DFT results

BiCu₃InPd (space group No. 187) by LAK (remark: doubtful: it includes the strain energy of another functional's geometry) -> enthalpy of formation 0.2 eV per atom
Cd₂O₄SnZn (space group No. 6), +1.2% biaxial strain in the (001) plane by r²SCAN+D3(BJ) -> atomic volume 15 Å^3/atom
In₂P₂Pb (space group No. 63), +1.6% uniaxial strain along [100] by PBE (remark: doubtful: the k-mesh, or the interpolation on it, may be too coarse) -> mean density of states in a window of roughly ±0.2 eV centred on EF 0.313 states/eV per atom
AlGaN₂ (space group No. 156), P3m1 order with 17% unlike pairs by PET-MAD-S 1.6 (machine-learned potential) -> ΔE relative to the P3m1 ordered structure (33% unlike pairs) 0.434 meV per atom
C₂HfN₃Nb₄ (space group No. 160) by PET-OMat-S (machine-learned potential) -> bulk modulus B 269 GPa
Gd₂PbPd₂ (space group No. 127) by PBE+U -> a 7.960 Å, cell parameter along the c axis 3.713 Å; vs experiment: a = 7.783, c = 3.721 Å (diffraction)
C₈Mo₃Si₅ (space group No. 156) by rSCAN (remark: doubtful: it includes the strain energy of another functional's geometry) -> enthalpy of formation 0.1 eV per atom
In₂SSe, sheet by PBEsol -> calculated direct gap Eg,dir 1.838 eV